DFT results

HSEsol gives BaPb4O5 (P4/n) an electronic contribution to the dielectric constant of 4.93, a min ω_opt(Γ) of 36 cm^-1 and a highest optical phonon frequency for q → 0 including the nonanalytic term of 514 cm^-1.
r2SCANh predicts that TaLiSF4 (P4/nmm) has an electronic contribution to the dielectric constant of 2.64, a min ω_opt(Γ) of 44 cm^-1 and a highest optical phonon frequency for q → 0 including the nonanalytic term of 692 cm^-1.
DFT-r2SCAN gives AlMg2NaSe4 (Pmn21) an electronic contribution to the dielectric constant of 4.18, a min ω_opt(Γ) of 49 cm^-1, a highest optical phonon frequency for q → 0 including the nonanalytic term of 397 cm^-1 and a mean polar phonon frequency of 245 cm^-1.
r2SCANh predicts that ordered ZnI2.5Cl0.5 (C2/c) has an electronic contribution to the dielectric constant of 4.03, a min ω_opt(Γ) of 19 cm^-1 and a highest optical phonon frequency for q → 0 including the nonanalytic term of 286 cm^-1.
HSE06+D3 predicts that GaCuSi2P4 (I-42m) has an electronic contribution to the dielectric constant of 9.85, a min ω_opt(Γ) of 127 cm^-1 and a highest optical phonon frequency for q → 0 including the nonanalytic term of 554 cm^-1.
DFT-r2SCAN gives GaBeAsTe (Pmn21) an electronic contribution to the dielectric constant of 8.98.
DFT-r2SCAN predicts that P-phase NaNbO3 (Pbcm) has an electronic contribution to the dielectric constant of 4.93, a min ω_opt(Γ) of 15 cm^-1, a highest optical phonon frequency for q → 0 including the nonanalytic term of 915 cm^-1 and a mean polar phonon frequency of 15 cm^-1.
DFT-r2SCAN gives GaTlO3 (P63/mmc) an electronic contribution to the dielectric constant of 5.32, a min ω_opt(Γ) of 63 cm^-1 and a highest optical phonon frequency for q → 0 including the nonanalytic term of 641 cm^-1.
HSEsol gives CdHgSeS (R3m) an electronic contribution to the dielectric constant of 7.66, a min ω_opt(Γ) of 32 cm^-1 and a highest optical phonon frequency for q → 0 including the nonanalytic term of 283 cm^-1.
DFT-r2SCAN gives TiHf2O6 (Pbcn) an electronic contribution to the dielectric constant of 5.04, a min ω_opt(Γ) of 64 cm^-1 and a highest optical phonon frequency for q → 0 including the nonanalytic term of 821 cm^-1.
HSE06+D3 predicts that c-BAs has an electronic contribution to the dielectric constant of 8.82, a min ω_opt(Γ) of 739 cm^-1 and a highest optical phonon frequency for q → 0 including the nonanalytic term of 744 cm^-1.
r2SCANh predicts that Zr2SrBaSeS5 (P21/m) has an electronic contribution to the dielectric constant of 6.48, a min ω_opt(Γ) of 49 cm^-1 and a highest optical phonon frequency for q → 0 including the nonanalytic term of 383 cm^-1.
DFT-r2SCAN predicts that KNaNb2O6 (R3) has an electronic contribution to the dielectric constant of 4.83, a min ω_opt(Γ) of 64 cm^-1, a highest optical phonon frequency for q → 0 including the nonanalytic term of 921 cm^-1 and a mean polar phonon frequency of 132 cm^-1. In the lab, KNaNb2O6 (alloy, Amm2) shows an electronic permittivity of 4.8 (99% dense, 295 K, oscillator fit to infrared reflectivity and THz spectra).
DFT-r2SCAN gives VGaO4 (Pa-3) an electronic contribution to the dielectric constant of 3.15, a min ω_opt(Γ) of 20 cm^-1 and a highest optical phonon frequency for q → 0 including the nonanalytic term of 1046 cm^-1.
r2SCANh predicts that W4Zn4Na2SiO16F6 (C2/m) has an electronic contribution to the dielectric constant of 3.50, a min ω_opt(Γ) of -50 cm^-1 and a highest optical phonon frequency for q → 0 including the nonanalytic term of 936 cm^-1.
DFT-r2SCAN gives BeMgF4 (Cmcm) an electronic contribution to the dielectric constant of 1.92.
DFT-r2SCAN predicts that GaCaB3O7 (Cmme) has an electronic contribution to the dielectric constant of 3.16, a min ω_opt(Γ) of 109 cm^-1 and a highest optical phonon frequency for q → 0 including the nonanalytic term of 1369 cm^-1.
HSE06+D3 predicts that CuSi2BP4 (I-42m) has an electronic contribution to the dielectric constant of 10.44, a min ω_opt(Γ) of 143 cm^-1 and a highest optical phonon frequency for q → 0 including the nonanalytic term of 744 cm^-1.
HSE06, on the structure from r2SCAN+U gives LiFeO2 (Pna21) an electronic contribution to the dielectric constant of 3.85.
DFT-r2SCAN predicts that Ti2CaO5 (Cmcm) has an electronic contribution to the dielectric constant of 5.13, a min ω_opt(Γ) of 109 cm^-1, a highest optical phonon frequency for q → 0 including the nonanalytic term of 815 cm^-1, a mean polar phonon frequency of 192 cm^-1 and a minimum eigenvalue of the static dielectric tensor of 25.2.
DFT-r2SCAN gives TaO5As (P4/n) an electronic contribution to the dielectric constant of 4.02, a min ω_opt(Γ) of 79 cm^-1, a highest optical phonon frequency for q → 0 including the nonanalytic term of 1023 cm^-1 and a mean polar phonon frequency of 254 cm^-1.
HSEsol gives HgBe3Te4 (I-42m) an electronic contribution to the dielectric constant of 7.88, a min ω_opt(Γ) of 58 cm^-1 and a highest optical phonon frequency for q → 0 including the nonanalytic term of 513 cm^-1.
r2SCANh gives Ti3Mg2O8 (P31c) an electronic contribution to the dielectric constant of 4.19, a min ω_opt(Γ) of 95 cm^-1 and a highest optical phonon frequency for q → 0 including the nonanalytic term of 813 cm^-1.
DFT-r2SCAN gives ScTaO4 (I41/a) an electronic contribution to the dielectric constant of 4.93, a min ω_opt(Γ) of 77 cm^-1, a highest optical phonon frequency for q → 0 including the nonanalytic term of 807 cm^-1 and a mean polar phonon frequency of 96 cm^-1.